Simulation summary

crystal	space group	system	theory	remark	result	experiment
In2S2Se	Imm2	-	r²SCAN	-	lowest optical phonon at the zone centre (negative if imaginary) 22.32 cm⁻¹	-
InB3P3As	P3m1	-	PET-MAD-S 1.6 (machine-learned potential)	-	formation energy -0.06 eV/atom	-
Co4SnSi7	P-43m	-	LAK	-	density of states within about 0.4 eV of the Fermi level 0.320 states/eV per atom	-
Zn2SnTe2Se2	P2	at 6 GPa	r²SCAN	-	volume 25.7 Å³/atom	-
Cd4SnS5	I4/mmm	at 0.5 GPa	r²SCAN	-	lowest optical phonon at the zone centre (negative if imaginary) 41.93 cm⁻¹	-
BaMnP	P4/nmm	-	LDA	doubtful: it includes the strain energy of another functional's geometry	formation energy -0.77 eV/atom	-
SrRuSn3	I4mm	-	rev-vdW-DF2	-	density of states within about 0.2 eV of the Fermi level 0.714 states/eV per atom	-
In2AsSb	R-3m	-	r²SCAN	-	density of states within about 0.2 eV of the Fermi level 0.511 states/eV per atom; mean Fermi velocity 7.909 10⁵ m/s; shear modulus (Hill average) 25.00 GPa; Young's modulus (Hill average) 66.18 GPa; elastic constant C11 95.02 GPa; elastic constant C12 45.00 GPa	-
Li3Sr3P2Sb	P-62m	-	GGA-PBEsol	-	formation energy -0.98 eV/atom	-
Ca2MnN2	C2/m	-	HSE	not the ground state	largest spin moment on one atom 1.929 μB	-
Heusler FeCo2Ga	-	+1.5% uniaxial strain along [111]	GGA-PBEsol	-	volume 11.3 Å³/atom	unstrained FeCo2Ga (Fm-3m): volume 11.80 Å³/atom (diffraction)
Mg3ZnSe4	Cmmm	-	SevenNet-0 (machine-learned potential)	-	shear modulus (Hill average) 28.25 GPa; Young's modulus (Hill average) 74.41 GPa; Poisson's ratio (Hill average) 0.317; longitudinal speed of sound in a polycrystal 4.804 km/s; transverse speed of sound in a polycrystal 2.486 km/s; elastic Debye temperature 302.1 K	-
Pd2PtCu	P4/mmm	-	EAM (force field)	-	bulk modulus 179 GPa	-
HfRhNiCu	Pmmm	-	r2SCAN+rVV10	-	density of states within about 0.2 eV of the Fermi level 0.267 states/eV per atom; mean Fermi velocity 3.087 10⁵ m/s	-
AgSiP	R3m	-	RPA@r2SCAN	-	formation energy -0.04 eV/atom	-
BaPdCuGa	R3m	+1.5% biaxial strain in the (0001) plane	rev-vdW-DF2	-	density of states within about 0.2 eV of the Fermi level 0.603 states/eV per atom; mean Fermi velocity 5.169 10⁵ m/s; energy relative to the unstrained cell 5.239 meV/atom; mean in-plane stress, positive in tension 2.073 GPa	-
SnPbSi2O8	Cmmm	-	r²SCAN	-	lowest optical phonon at the zone centre (negative if imaginary) 89.44 cm⁻¹	-
Pt3Se4S4	R3	-	LDA	-	density of states within about 0.4 eV of the Fermi level 0.524 states/eV per atom	-
ScInAl2N4	C2/m	-	PET-OMat-S (machine-learned potential)	without LO-TO splitting	highest zone-center phonon 631 cm-1	-
hcp gold	-	+1% uniaxial strain along [11-20], other dimensions held	r²SCAN	-	density of states within about 0.2 eV of the Fermi level 0.280 states/eV per atom; mean Fermi velocity 13.97 10⁵ m/s	-
NbSiBi	P4/nmm	-	PBEsol+DMFT	-	largest lasting moment of a d shell in the paramagnet 0.092 μB; largest instantaneous moment of a d shell 1.731 μB; mass enhancement of the quasiparticles 1.078	-
RbKAu2SeS	Amm2	+0.5% biaxial strain in the (001) plane	PET-MAD-S 1.6 (machine-learned potential)	-	volume 30.8 Å³/atom	-
Ca2WS5	C2	-	GGA-PBEsol	-	transverse speed of sound in a polycrystal 1.560 km/s; elastic Debye temperature 178.0 K	-
Cd3Hg2STe4	R3m	-	Stillinger-Weber (force field)	-	shear modulus (Hill average) 19.72 GPa; Young's modulus (Hill average) 51.77 GPa; elastic constant C11 74.26 GPa; elastic constant C12 32.59 GPa; elastic constant C13 30.54 GPa; elastic constant C33 78.25 GPa	-
ZnAlSbTe	R3m	+1% uniaxial strain along [1-100]	GGA-PBEsol	-	volume 28.7 Å³/atom	-
NaAuS	Cmcm	-	r2SCAN+D4	-	electron effective mass 0.46 m_e	-
SrRhZn	P4/nmm	-	GGA-PBEsol	-	density of states within about 0.2 eV of the Fermi level 0.510 states/eV per atom; shear modulus (Hill average) 22.17 GPa; Young's modulus (Hill average) 57.91 GPa; elastic constant C11 88.97 GPa; elastic constant C12 17.23 GPa; elastic constant C13 44.51 GPa	-
Au3Mn2	I4/mmm	-	r²SCAN	not the ground state	density of states within about 0.2 eV of the Fermi level 0.339 states/eV per atom; spin polarisation near the Fermi level -17.38 %; shear modulus (Hill average) 30.43 GPa; Young's modulus (Hill average) 84.60 GPa; largest spin moment on one atom 4.254 μB; Poisson's ratio (Hill average) 0.390	-
MgBiSbF8	Cm	-	optB86b-vdW	-	volume 14.1 Å³/atom	-
SrHfO3 (strontium hafnium oxide)	Cmcm	+3% biaxial strain in the (010) plane	r²SCAN	without LO-TO splitting	highest zone-center phonon 800 cm-1	-
D03 Fe3Ge	-	-	GGA-PBEsol	-	volume 11.2 Å³/atom	Fe3Ge (P63/mmc): volume 12.21 Å³/atom (diffraction)
CsRb2YI6	R3	-	SOGGA	doubtful	electron effective mass 3.17 m_e	-